Calculated properties

[r2SCAN] Ge₂Sb₂S₅ [Cm]: cell parameter a = 12.28 Å, b = 5.477 Å, cell length c = 8.611 Å, density ρ = 4.223 g/cm3, mean distance to the closest neighbouring atom = 2.484 Å, angle between the a and c axes of the conventional cell = 131.8 degrees
[PBE] 3C-carborundum [F-43m], at p = 10 GPa: cell parameter a = 4.316 Å, density ρ = 3.312 g/cm3, mean distance to the closest neighbouring atom = 1.869 Å, shortest bond length from C to its first coordination sphere = 1.869 Å, maximum first-shell bond length around carbon = 1.869 Å, volume change = -4.242 %; vs lab value: SiC (cubic, F-43m) at ambient pressure: density = 3.2 g/cm³ (298 K); SiC (fcc, F-43m) at ambient pressure: a = 4.35 Å
[PBE+D3(BJ)] ordered WSe₁.₂₅Te₀.₇₅ [P3m1], under uniaxial strain of -0.5% in the [1-100] direction: cell parameter a = 3.342 Å, cell length c = 26.29 Å, density ρ = 9.852 g/cm3, mean distance to the closest neighbouring atom = 2.595 Å, shortest bond length from Te to its first coordination sphere = 2.697 Å, maximum first-shell bond length around tellurium = 2.708 Å
[PBE+D3(BJ)] ordered GaSe₀.₅S₀.₅ [P-6m2]: cell parameter a = 3.681 Å, cell length c = 15.70 Å, density ρ = 4.513 g/cm3, mean distance to the closest neighbouring atom = 2.406 Å
[PBE+D3(BJ)] ReNbS₂Te₂ [P-6m2]: cell parameter a = 3.373 Å, cell length c = 12.83 Å, density ρ = 7.863 g/cm3, mean distance to the closest neighbouring atom = 2.596 Å, shortest bond length from Re to its first coordination sphere = 2.413 Å, maximum first-shell bond length around rhenium = 2.413 Å
[PBEsol] niobium monophosphide [I4₁md], biaxially strained by -0.8% in the (001) plane: cell parameter a = 3.292 Å, cell length c = 11.38 Å, density ρ = 6.672 g/cm3, mean distance to the closest neighbouring atom = 2.513 Å, shortest bond length from P to its first coordination sphere = 2.513 Å, maximum first-shell bond length around phosphorus = 2.513 Å; vs lab value: unstrained NbP (NbAs type, I41md): a = 3.33, c = 11.38 Å; unstrained NbP (β, I41md): density = 6.54 g/cm³ (X-ray)
[PBEsol] Si₅C₃Ge₂ [R3m]: cell parameter a = 3.044 Å, cell length c = 50.48 Å, density ρ = 3.955 g/cm3, mean distance to the closest neighbouring atom = 2.086 Å
[r2SCAN] CuPbK₂Br₆ [Fm-3m]: cell parameter a = 10.91 Å, density ρ = 4.237 g/cm3, mean distance to the closest neighbouring atom = 2.862 Å
[PBEsol] tetragonal Ni₂BaAs₂: cell parameter a = 4.086 Å, cell length c = 11.65 Å, density ρ = 6.910 g/cm3, mean distance to the closest neighbouring atom = 2.546 Å, shortest bond length from Ba to its first coordination sphere = 3.395 Å, maximum first-shell bond length around barium = 3.557 Å; vs lab value: a = 4.141, c = 11.642 Å (single crystal, 295 K, single-crystal X-ray diffraction)
[PBE] ordered Ga₀.₅Al₂.₅N₂As [P3m1], biaxially strained by +1.5% in the (0001) plane: cell parameter a = 3.450 Å, cell length c = 17.06 Å, density ρ = 3.875 g/cm3, mean distance to the closest neighbouring atom = 2.014 Å, shortest bond length from As to its first coordination sphere = 2.334 Å, maximum first-shell bond length around arsenic = 2.496 Å
[PBE] TaSi₃C₄ [P3m1]: cell parameter a = 3.165 Å, cell length c = 10.62 Å, density ρ = 5.648 g/cm3, mean distance to the closest neighbouring atom = 1.928 Å, shortest bond length from Ta to its first coordination sphere = 2.045 Å, maximum first-shell bond length around tantalum = 2.176 Å
[r2SCAN] ZrGeSi₂O₈ [P3], at p = 8 GPa: cell parameter a = 4.854 Å, cell length c = 9.202 Å, density ρ = 3.078 g/cm3, mean distance to the closest neighbouring atom = 1.636 Å, shortest bond length from Zr to its first coordination sphere = 1.930 Å, maximum first-shell bond length around zirconium = 1.938 Å
[PBE+U] CsYCrO4 [Pbcm]: cell parameter a = 14.10 Å, b = 5.603 Å, cell length c = 5.518 Å
[PBE] willemite-II Si3N4 [I-43d], -0.5% biaxial strain in the (111) plane: cell parameter a = 6.471 Å, density ρ = 3.439 g/cm3, mean distance to the closest neighbouring atom = 1.750 Å, shortest bond length from Si to its first coordination sphere = 1.749 Å, maximum first-shell bond length around silicon = 1.754 Å, ε⊥ (normal to the (111) plane) = 0.214 %; vs lab value: unstrained Si3N4 (hexagonal): density = 3.17 g/cm³
[PBEsol] PbTi₂C MAX phase, biaxially strained by +0.75% in the (0001) plane: cell parameter a = 3.210 Å, cell length c = 13.77 Å, density ρ = 8.515 g/cm3, mean distance to the closest neighbouring atom = 2.358 Å, shortest bond length from Pb to its first coordination sphere = 3.009 Å, maximum first-shell bond length around lead = 3.210 Å; vs lab value: unstrained PbTi2C (MAX phase, P63/mmc): a = 3.2, c = 13.81 Å; unstrained PbTi2C (P63/mmc): density = 8.55 g/cm³ (theoretical density from lattice parameters)
[PBE+U] FeCaB₃O₇ [Cmme]: cell parameter a = 8.043 Å, b = 11.92 Å, cell length c = 4.579 Å